Computed values

[r2SCAN+D3(BJ)] MgAl2H8 (P-3m1), sheet, 3 layers: electron affinity χ = 2.9 eV
[vdW-DF-C09] tin carbide (P63mc, No. 186), (10-10) facet, 9.2 Å film, hydrogen-capped: electron affinity χ = 2.5 eV
[DFT (PBE)] B2NP (R3m, No. 160), (11-20) facet, 8.7 Å film: electron affinity χ = 4.6 eV
[DFT (PBEsol)] ZnTe (F-43m), (110) surface, 13.1 Å film: electron affinity χ = 3.7 eV [experimental value: ZnTe (F-43m): electron affinity = 3.53 eV]
[DFT-LDA] Al2NP (P3m1, No. 156), (11-20) facet, 5.2 Å film: electron affinity χ = 4.2 eV
[HSE06@PBE] germanium phosphide (C2/m, No. 12), 2D form, 1 layer: electron affinity χ = 3.6 eV
[r2SCAN+rVV10] CaMgSi, (010) film, about 9 Å thick: electron affinity χ = 3.0 eV
[PBEsol+U] brookite titanium dioxide, (010) facet, 13.8 Å film: electron affinity χ = 5.0 eV [experimental value: TiO2 (phase not stated): electron affinity = 3.9 eV]
[DFT (PBE)] stishovite (SiO2) (P42/mnm), (110) surface, 15.0 Å film: electron affinity χ = 4.0 eV [experimental value: SiO2 (amorphous): electron affinity = 0.9 eV (300 K, approximate)]
[HSE06@PBE] rutile hafnia (P42/mnm, No. 136), (100) facet, 9.6 Å film: electron affinity χ = 2.8 eV [experimental value: HfO2 (phase not stated): electron affinity = 2.7 eV]
[DFT (PBEsol)] Ga6Te2SeS3, 2D form: electron affinity χ = 4.1 eV
[HSE06@PBE] LiO4I (I41/a, No. 88), 2D form, 1 layer: electron affinity χ = 5.1 eV
[PBE+D3(BJ)] aluminum oxide (Pnnm, No. 58), (010) facet, 9.7 Å film: electron affinity χ = 4.1 eV [experimental value: Al2O3 (phase not stated): electron affinity = 1.35 eV]
[DFT (r2SCAN)] MgCd2S3 (Pmn21), (100) surface, 6.1 Å film: electron affinity χ = 3.6 eV
[HSE06@PBE] Ga2TeSe (R3m), sheet, 3 layers (remark: doubtful): electron affinity χ = 3.6 eV
[DFT (PBE)] sodium niobate (R3c, No. 161), (11-20) facet, 8.2 Å film: electron affinity χ = 4.2 eV
[DFT (PBEsol)] BiSbSeTe2, neutral Te vacancy (next to 1 Bi and 2 Sb) in a sheet, 20-atom cell (remark: doubtful): electron affinity χ = 4.3 eV
[DFT-LDA] Y2Sc2InN5 (I4/mmm, No. 139), (110) facet, 4.7 Å film: electron affinity χ = 3.3 eV
[DFT (PBE)] tungsten disulfide, neutral sulfur-site vacancy (VS) in a sheet, 36-atom cell: electron affinity χ = 4.1 eV
[PBEsol+D3(BJ)] AlIn2Ga3As6 (P31m, No. 157), (10-10) facet, 18.4 Å film: electron affinity χ = 4.2 eV
[DFT (r2SCAN)] InGa2Sb3 (I-4m2), (100) surface, 8.8 Å film: electron affinity χ = 4.0 eV
[DFT (PBE)] GaAlN2 (Pmn21), (100) surface, 7.9 Å film: electron affinity χ = 3.6 eV
[DFT (r2SCAN)] ordered In0.5Al0.5N (Pmc21, No. 26), (010) facet, 17.3 Å film: electron affinity χ = 3.9 eV
[DFT (PBEsol)] cesium hexafluoroniobate (R-3, No. 148), (11-20) facet, 12.0 Å film: electron affinity χ = 4.0 eV
[DFT (PBE)] boron nitride (P-6m2, No. 187), 2D form, 2 layers (remark: doubtful): electron affinity χ = 1.4 eV [experimental value: BN (cubic, F-43m): electron affinity = -0.3 eV]
[PBE+D3(BJ)] ordered Hf0.5Ti0.5S2 (P2/m, No. 10), 2D form, 1 layer: electron affinity χ = 5.6 eV
[HSE06@PBE] Si2Ge2H, 2D form, with F for the outermost H: electron affinity χ = 6.1 eV
[revTPSS] SnS2, sheet: electron affinity χ = 5.2 eV
[DFT (PBE)] KMgSb (P4/nmm), (100) surface, 9.7 Å film: electron affinity χ = 2.6 eV
[DFT (PBE)] Ta2O5 (Pmmn), (010) surface, 6.6 Å film: electron affinity χ = 3.7 eV [experimental value: Ta2O5 (phase not stated): electron affinity = 3.3 eV]
[PBE+D3(BJ)] Ga2AlB2P5 (R3m, No. 160), (11-20) facet, 7.2 Å film: electron affinity χ = 4.3 eV
[DFT (PBEsol)] SrFCl (P63/mmc, No. 194), (11-20) facet, 4.1 Å film: electron affinity χ = 2.0 eV